{"formula": "In2BP3O12", "sg": "P63/m", "experiment": "a = 8.17, c = 7.737 Å (293 K, diffraction)", "xc": "r²SCAN", "unit cell dimension a [Å]": 8.213}